Calculated properties

- triclinic Al1 In1 S5 Te1 (P1, No. 1): DSH computed direct band gap 2.922 eV
- orthorhombic B2 N4 Sc1 Y1 (Pmm2, No. 25): r2SCAN50 computed direct band gap 4.219 eV
- rhombohedral Hg2 Mg3 S1 Te4 (R3m, No. 160), +3% [1-100] uniaxial strain: SOGGA11-X computed direct band gap 2.802 eV
- La3SO3 (R-3): DFT-HSE06 computed direct band gap 1.079 eV
- monoclinic C6H4S4 (P21/c, No. 14), at 3 GPa: r2SCAN+D3(BJ)-ATM computed direct band gap 1.106 eV
- tetragonal Ag1 La1 O1 Se1 (P4/nmm, No. 129): DFT-HSE06 computed direct band gap 2.311 eV
- monoclinic La1 Mg2 Nb1 O6 (C2/m, No. 12): evGW@r2SCAN computed direct band gap 5.371 eV
- rhombohedral Ca1 O8 Rb2 Se2 (R-3m, No. 166), (0001) biaxial strain, ε = -2.25%: DSH computed direct band gap 8.630 eV
- pyrite-type TiO2 (Pa-3, No. 205): evGW@r2SCAN computed direct band gap 3.362 eV, median photon energy hν for optical transitions 6.170 eV; vs lab value: TiO2 (anatase, I41/amd): smallest direct gap 3.98 eV (experiment quoted from earlier work)
- reidite (ZrSiO4) (I41/a, No. 88), (110) biaxial strain, ε = -0.75%: DFT-HSE06 computed direct band gap 6.147 eV, directionally averaged hole effective mass (harmonic mean) 1.507 m₀, strain energy 1.708 meV/atom, mean in-plane stress (negative in compression) -3.365 GPa
- orthorhombic ZnGeN2 (Pna21), +2.25% uniaxial strain along [100]: DFT-HSE06 computed direct band gap 3.176 eV; vs lab value: unstrained ZnGeN2 (Pna21): band gap 3.2 eV (powder, diffuse reflectance at room temperature)
- Rb2TeI6 (Fm-3m): r2SCAN0 computed direct band gap 3.008 eV
- monoclinic Ba1 O7 Ti2 Zr1 (C2, No. 5): B1WC computed direct band gap 5.368 eV
- GaS (R-3m): HSE06+D3 computed direct band gap 2.683 eV, directionally averaged hole effective mass (harmonic mean) 0.521 m₀; vs lab value: GaS (3-layer polytype, R-3m): band gap 2.55 eV (film, room-temperature photoluminescence)
- orthorhombic Rh1 S1 Sb1 (Pmn21, No. 31), +1.5% [100] uniaxial strain: rSCAN (remark: doubtful: the gap is so narrow that the bands may be crossed or inverted) computed direct band gap 1.055 eV
- BP (P63/mmc), +1.5% biaxial strain in the (0001) plane: DFT-HSE06 computed direct band gap 1.395 eV, directionally averaged hole effective mass (harmonic mean) 0.393 m₀; vs lab value: BP (F-43m): smallest direct gap 4.25 eV (film, photo- and electroreflectance)
- tetragonal Al1 Ge1 O6 Ta1 (P42nm, No. 102): evGW@r2SCAN computed direct band gap 4.570 eV
- monoclinic La4 O7 Pd1 (C2/m, No. 12), -1% [001] uniaxial strain: WC computed direct band gap 0.740 eV
- monoclinic As1 Ru1 Te1 (P21, No. 4): DD-RSH-CAM computed direct band gap 1.433 eV
- tetragonal Ca2 O4 Pb1 (I4/mmm, No. 139), same cell size and shape as Ca2ZrO4: DFT-PBEsol computed direct band gap 2.189 eV
- trigonal Sb6 Se1 Te8 (P3m1, No. 156): rev-vdW-DF2 (remark: doubtful: the gap is so narrow that the bands may be crossed or inverted) computed direct band gap 0.067 eV
- monoclinic K2 Se5 (C2/m, No. 12), at 2 GPa: r2SCAN+D3(BJ) computed direct band gap 1.318 eV
- orthorhombic C3H7NO2S (P212121, No. 19): rVV10 computed direct band gap 4.494 eV
- rhombohedral Cd3 Hg1 Se8 Zn4 (R3m, No. 160): TM computed direct band gap 0.412 eV